First-principles data

| crystal | space group | functional | result | expt. |
|---|---|---|---|---|
| Pb2HfTiO6 | P4/mmm | DFT (r2SCAN) | ρ 9.274 g/cm³; mean NN distance 2.144 Å; unit cell dimension a 4.055 Å; unit cell dimension c 8.022 Å; ⟨d⟩ from the Hf site to its 6 NNs 2.051 Å | - |
| vacancy-ordered double perovskite cesium hexachlorohafnate | - | DFT (r2SCAN) | ρ 3.806 g/cm³; mean NN distance 2.729 Å; unit cell dimension a 10.47 Å; ⟨d⟩ from the Hf site to its 6 NNs 2.450 Å | density 3.9 g/cm³ (single crystal), a = 10.299 Å (12 K, powder X-ray diffraction) |